Calculated properties

Compound	Symmetry	System	experiment	Theory	Result
MnO2	Pnnm	-	MnO2 (rutile, P42/mnm): ordered moment 2.34 μB (for Mn, neutron scattering)	HSE06	max. atomic spin moment m_s 2.840 Bohr magnetons
MoBaO4	I4_1/a, #88	at 16 GPa	MoBaO4 (scheelite, I41/a) at ambient pressure: optical gap 4.3 eV (powder, solid-state synthesis at 900 C, crystallite size 154 nm, UV-Vis absorption)	r²SCAN	calculated energy band gap 4.3 eV
Cu4CoNb	F-43m, #216	on the lattice of NbIrCu4	-	BLYP	density of electronic states g(E) within roughly 0.2 eV on either side of the Fermi level 0.480 states/eV per atom; spin polarisation near the Fermi level 4.23 %; max. atomic spin moment m_s 0.933 Bohr magnetons
fergusonite NbYO4	-	-	-	PBEsol	bulk modulus B 154 GPa